{"formula": "lithium magnesium chromium oxide LiMg6CrO8", "sg": "Fm-3m, #225", "xc": "HSE06", "mean atomic volume [A^3/atom]": 9.1}
{"formula": "thorium aluminum germanide Th4AlGe", "sg": "I422, #97", "xc": "r²SCAN", "mean atomic volume [A^3/atom]": 28.1}
{"formula": "iron copper germanide Fe2CuGe2", "sg": "Pmma, #51", "xc": "r²SCAN", "mean atomic volume [A^3/atom]": 13.5, "lab value": "volume 13.39 Å³/atom (diffraction)"}
{"formula": "calcium cadmium tungsten oxide CaCdW2O8", "sg": "I-4, #82", "xc": "r²SCAN", "mean atomic volume [A^3/atom]": 12.7}
{"formula": "potassium bismuth tungsten oxide KBiW2O8", "sg": "C2/c, #15", "xc": "HSE06", "mean atomic volume [A^3/atom]": 13.9}
{"formula": "thallium magnesium aluminum nitride TlMg24Al15N32", "sg": "P1, #1", "case": "non-spin-polarized", "xc": "r2SCANh", "mean atomic volume [A^3/atom]": 10.9}
{"formula": "samarium manganese boride SmMnB4", "sg": "Pbam, #55", "xc": "r²SCAN", "mean atomic volume [A^3/atom]": 10.2, "lab value": "volume 10.02 Å³/atom (diffraction)"}
{"formula": "ordered Mg0.5Hg0.5Se", "sg": "I-42d, #122", "xc": "r²SCAN", "mean atomic volume [A^3/atom]": 27.8}
{"formula": "BaAu5", "sg": "P6/mmm", "xc": "revTPSS", "mean atomic volume [A^3/atom]": 21.5, "lab value": "volume 21.23 Å³/atom (diffraction)"}
{"formula": "CuGeAsTe", "sg": "Pmn2_1, #31", "xc": "r2SCAN+rVV10", "mean atomic volume [A^3/atom]": 24.0}
{"formula": "La12Ni6Zn intermetallic", "sg": "Im-3, #204", "xc": "r²SCAN", "mean atomic volume [A^3/atom]": 27.6}
{"formula": "nickel niobium oxide NiNb2O6", "sg": "P4_2/mnm, #136", "xc": "HSE06", "mean atomic volume [A^3/atom]": 11.2, "lab value": "NiNb2O6 (Pbcn): volume 11.09 Å³/atom (diffraction)"}